DFT results

## moganite (SiO2) [C2/c], Li substituting for Si (site 2 of 2), 1 in 18
DD-RSH-CAM results
calculated gap between the highest occupied and lowest unoccupied levels: 4.484 eV
net spin magnetization integrated over the cell: 3 μ_B
maximum site-projected spin moment: 0.769 μ_B

## SrRu₂BGe₂ [P4/mmm], Ba at the Sr position (BaSr), site fraction 1/4
HSE06 results
average DOS within approximately ±0.4 eV of the Fermi level: 0.274 states/eV per atom

## Pd₂Si (dipalladium silicide) [P6̄2m]
PBEsol results
average DOS within approximately ±0.4 eV of the Fermi level: 0.216 states/eV per atom
Young's modulus (Voigt–Reuss–Hill average): 168.4 GPa
elastic stiffness coefficient c11: 278.1 GPa
elastic stiffness coefficient c12: 181.2 GPa
elastic stiffness coefficient c13: 179.2 GPa
elastic stiffness coefficient c33: 222.1 GPa

## Ag2SnSe3 [Imm2], (010) surface, 12.6 Å film
r2SCAN results
average DOS within approximately ±0.2 eV of the Fermi level: 0.047 states/eV per atom

## ordered SnS₁.₅Se₀.₂₅Te₀.₂₅ [P3m1], neutral antisite Se on the Sn sublattice (SeSn) (site 4 of 4), 36 atoms per supercell
optB88-vdW results
average DOS within approximately ±0.4 eV of the Fermi level: 0.173 states/eV per atom

## La₂RuZn₄ [P4/nmm]
PET-OMat-S (machine-learned potential) results
heat of formation: -0.35 eV atom⁻¹

## Ta₅Mo₂ [C2/m]
TASK results
average DOS within approximately ±0.2 eV of the Fermi level: 0.791 states/eV per atom

## (112̄0) Pt₂Cu₃Al₂ surface [R3m], slab thickness = 6.9 Å
PBEsol results
surface energy σ: 1.69 J/m^2

## Sc2CrC2 [C2/m]
HSE12s results
average DOS within approximately ±0.4 eV of the Fermi level: 0.429 states/eV per atom

## ordered CaMo₀.₅W₀.₅O₄ [P2/c]
PET-OMat-S (machine-learned potential) results
volume: 13.5 Å³/atom

## (100) ZrWGe surface [Pnma], slab thickness = 14.0 Å
HSEsol+SOC results
workfunction: 3.09 eV

## (112̄0) CoNiCu₂ surface [P6̄m2], slab thickness = 3.7 Å
HSE06 results
remark: doubtful: the k-mesh, or the interpolation on it, may be too coarse
workfunction: 4.26 eV

## ordered In₀.₂₅Ga₀.₅Al₀.₂₅Se [P3m1], Pb at the Al position (PbAl) (next to 1 In and 3 Se), site fraction 1/6
r2SCAN+D3(BJ) results
lattice constant a: 3.841 Å
c: 32.88 Å
doped-site bond distance d_avg, averaged over the 4 nearest neighbours: 2.864 Å
volume change per atom: 1.683 %

## Ti₆CN₅ [P3̄m1]
HSE06 results
average DOS within approximately ±0.4 eV of the Fermi level: 0.294 states/eV per atom

## V5Ni [Cmmm]
r2SCAN results
volume: 12.7 Å³/atom

## La₂AlGe₂ [P4/mbm], neutral antisite Al on the Ge sublattice (AlGe), 30 atoms per supercell
r2SCAN results
average displacement of first-nearest-neighbor atoms away from the defect site: 0.005 Å
largest host-atom relaxation distance: 0.066 Å

## SiTe (silicon monotelluride) [P3̄m1], two-dimensional structure, 1-layer
rVV10 results
heat of formation: 0.19 eV atom⁻¹

## Na2CrMoO4 [P2/m], W substituting for Mo, 1 in 4
r2SCAN results
remark: doubtful
lattice constant a: 5.396 Å
length of lattice vector b: 2.971 Å
c: 5.629 Å
doped-site bond distance d_avg, averaged over the 6 nearest neighbours: 2.134 Å
volume change per atom: 0.950 %

## Rh₂ZnIn₂ [P4/mbm], neutral missing In atom (VIn), 30 atoms per supercell
LDA results
average DOS within approximately ±0.4 eV of the Fermi level: 0.366 states/eV per atom

## BaZnO2 [Pna21]
HSE06 results
heat of formation: -2.04 eV atom⁻¹

## NiAs-type magnesium telluride, Ge at the Te position (GeTe), site fraction 1/24
r2SCAN results
calculated widest DOS gap near the Fermi level EF: 0.619 eV
calculated gap between the highest occupied and lowest unoccupied levels: 0.619 eV
measured: undoped MgTe (F-43m): band gap 3.67 eV (2 K)

## RhNi4 [I4/m]
PBEsol+SOC results
average DOS within approximately ±0.2 eV of the Fermi level: 1.444 states/eV per atom
maximum site-projected spin moment: 0.724 μ_B
maximum absolute m_orb over all atomic sites: 0.047 μ_B

## Sr₂Rh₃Sn [R3̄m], Na at the Sr position (NaSr), site fraction 1/8
r2SCAN results
energy of substitution: 1.07 eV

## Y₈CoAg₂ [C2/m]
PBEsol results
volume: 25.5 Å³/atom